{"formula": "2H-tantalum disulfide", "sg": "No. 194", "case": "2D form, 2 layers", "xc": "PBE+D3(BJ)", "E_vac − E_F [eV]": 5.95, "measured": "TaS2 (P63/mmc): work function 5.6 eV"}
{"formula": "rocksalt nickel oxide (110) surface", "case": "8.6 Å film", "xc": "optB86b-vdW", "remark": "doubtful: it includes the strain energy of another functional's geometry", "surface energy [J m⁻²]": 1.09}
{"formula": "NbWS2Se2", "sg": "No. 187", "case": "Bi_Nb center, 1 in 4", "xc": "PBE+D3(BJ)", "a-axis lattice constant [angstrom]": 3.302, "c lattice constant [angstrom]": 12.62, "mean dopant-site bond length (CN = 6) [angstrom]": 2.809, "relative change in volume per atom [%]": 3.445}
{"formula": "wurtzite cadmium sulfide (10-10) surface", "sg": "No. 186", "case": "3.6 Å film", "xc": "DFT (r2SCAN)", "electron affinity (EA) [eV]": 3.57, "measured": "CdS (P63mc): electron affinity 4.8 eV (single crystal, photoemission)"}
{"formula": "Ta2O5", "sg": "Pmmn", "case": "(010) surface, 6.5 Å film", "xc": "DFT (PBEsol)", "surface energy [J m⁻²]": 0.80}
{"formula": "cobalt chloride (CoCl2)", "case": "Li_Co center in a sheet, 14.3% Li", "xc": "DFT (r2SCAN)", "electron affinity (EA) [eV]": 6.85}
{"formula": "aluminum nitride (AlN)", "case": "2D form", "xc": "TPSS", "electron affinity (EA) [eV]": 2.21}
{"formula": "GeSi3O8", "sg": "No. 5", "xc": "DFT (PBEsol)", "a-axis lattice constant [angstrom]": 7.109, "unit-cell edge length b [angstrom]": 7.102, "c lattice constant [angstrom]": 7.003, "calculated density [g cm⁻³]": 2.676, "average nearest-neighbour interatomic distance [angstrom]": 1.634, "average bond length from Ge to its 4 closest atoms [angstrom]": 1.742}
{"formula": "MoRuNi", "sg": "No. 12", "xc": "DFT (r2SCAN)", "density of electronic states g(E) within roughly 0.2 eV on either side of the Fermi level [states/eV per atom]": 1.002}
{"formula": "GeSb2Se4", "sg": "No. 160", "case": "2D form, 2 layers", "xc": "DFT (r2SCAN)", "remark": "doubtful", "E_vac − E_F [eV]": 4.48}
{"formula": "Mg2Ni", "sg": "I4/mcm", "case": "(101) surface, 7.9 Å film", "xc": "DFT-LDA", "average nearest-neighbour interatomic distance [angstrom]": 2.463, "vertical distance between the film's topmost and bottommost nuclei [angstrom]": 6.560, "smallest interatomic separation [angstrom]": 2.316}
{"formula": "ZnAlInSe4", "sg": "No. 82", "case": "Al_In⁰ center, 35-atom cell", "xc": "DFT (r2SCAN)", "mean radial shift ⟨Δr⟩ of the defect's first neighbours (negative if inward) [angstrom]": -0.181, "greatest distance moved by any host atom [angstrom]": 0.182}